Computed values

Experiment gives YFeO3 (Pnma) a longitudinal speed of sound of 6.9 km/s (single crystal) and a transverse speed of sound of 4.1 km/s (single crystal, 298 K). PET-OMat-S (machine-learned potential) gives yttrium orthoferrite (space group Pm-3m, no. 221) a longitudinal speed of sound in a polycrystal of 6.058 km/s, a transverse speed of sound in a polycrystal of 3.880 km/s and an elastic Debye temperature of 560.9 K.
When unstrained ZnTe (F-43m) is measured, the band gap is 2.39 eV (2 K). GW (G0W0@PBE) predicts that ZnTe (space group F-43m) (-0.75% biaxial strain in the (001) plane) has a computed smallest direct gap of 1.967 eV.
SevenNet-l3i5 (machine-learned potential) predicts that SnGe2SiO8 (space group Pmmm, no. 47) has a lowest optical phonon at the zone centre (negative if imaginary) of 102.1 cm⁻¹.
GGA-PBE gives Dy2FeAl (space group P63cm, no. 185) a volume of 21.2 Å³ per atom.
rev-vdW-DF2 predicts that W2Mo2Se3Te5 (space group P3m1, no. 156) (+1% uniaxial strain along [0001]) has a mean electron mass of 0.46 electron masses.
GGA-PBE gives HfNb4N5 (space group Immm, no. 71) (at 15 GPa) a density of states within about 0.2 eV of the Fermi level of 0.334 states/eV per atom.
GGA-PBEsol gives MnPd2Sb (space group Fm-3m, no. 225) (on the lattice of MnNi2Sb) a largest spin moment on one atom of 3.483 μB.
DFT-LDA gives MgRh2Al (space group Fm-3m, no. 225) a density of states within about 0.2 eV of the Fermi level of 0.280 states/eV per atom and a mean Fermi velocity of 8.299 10⁵ m/s.
r²SCAN predicts that W6Ir5Pt (space group Pmm2, no. 25) (at 2.5 GPa) has a density of states within about 0.4 eV of the Fermi level of 0.540 states/eV per atom.
GGA-PBEsol gives Ru7Co (space group P4/mmm, no. 123) a density of 12.25 g/cm³, a mean distance to the nearest neighbour of 2.611 Å, a lattice constant a of 5.282 Å, a lattice constant c of 3.723 Å and a mean distance from the Ru site to its 8 nearest neighbours of 2.629 Å.
GGA-PBE gives FeOsBi2I2 (space group P2/m, no. 10) (+3% biaxial strain in the (100) plane) a density of states within about 0.2 eV of the Fermi level of 0.762 states/eV per atom, a spin polarisation near the Fermi level of -15.07 % and a largest spin moment on one atom of 1.978 μB.
GGA-PBEsol predicts that β-quartz germanium dioxide (remark: doubtful) has a hole mass (harmonic mean over directions) of 3.425 m_e.
GGA-PBEsol gives CdZn3O4 (space group Pm, no. 6) (+2% uniaxial strain along [010]) a lattice constant a of 5.338 Å, a lattice constant b of 3.366 Å, a lattice constant c of 5.751 Å, a density of 5.987 g/cm³, a mean distance to the nearest neighbour of 1.994 Å and a shortest distance from Cd to its first shell of neighbours of 2.153 Å.
r²SCAN gives Ba2ZrSnO6 (space group P4/mmm, no. 123) a volume of 14.5 Å³ per atom.
r²SCAN predicts that Co3Sn3Si (space group Cm) (+1% biaxial strain in the (001) plane) has a lattice constant a of 12.30 Å, a lattice constant b of 3.836 Å, a lattice constant c of 5.311 Å, a density of 7.956 g/cm³, a mean distance to the nearest neighbour of 2.408 Å and a shortest distance from Co to its first shell of neighbours of 2.268 Å.
MACE-MPA-0 (machine-learned potential) gives CdGeAs4C2 (space group P-6m2) a volume of 17.3 Å³ per atom.
GGA-PBE predicts that cesium strontium iodide (space group Pm-3m, no. 221) has a mean electron mass of 0.34 electron masses.
GGA-PBE gives GaAl2PAs2 (space group P3m1, no. 156) (+1.5% uniaxial strain along [0001], other dimensions held) (remark: doubtful) a mean electronic relative permittivity of 10.43 and a long-wavelength refractive index (mean over directions) of 3.229.
GGA-PBE gives Fe3PtNi4 (space group R-3m, no. 166) a density of states within about 0.2 eV of the Fermi level of 0.997 states/eV per atom, a spin polarisation near the Fermi level of -66.01 % and a largest spin moment on one atom of 2.620 μB.
optB88-vdW gives MgSnS2 (space group P4/nmm, no. 129) (at 4 GPa) a hole mass (harmonic mean over directions) of 0.784 m_e.
TPSS gives Zn3SeTe2 (space group Imm2, no. 44) a hole mass (harmonic mean over directions) of 0.219 m_e.
In the lab, Si (Fd-3m) shows a volume of 20.02 Å³/atom (diffraction). modified Tersoff (force field) predicts that open-framework silicon (Si24) (space group Cmcm, no. 63) (remark: doubtful: it relaxed to a cell whose proportions differ from the given one's by over 8%) has a volume of 21.9 Å³ per atom.
WC gives LiVF3 (space group R-3, no. 148) (remark: doubtful) a mean electron mass of 4.88 electron masses.
GGA-PBEsol predicts that beta-silicon nitride (+3% uniaxial strain along [0001], other dimensions held) (remark: doubtful) has an energy relative to the unstrained cell of 14.71 meV/atom.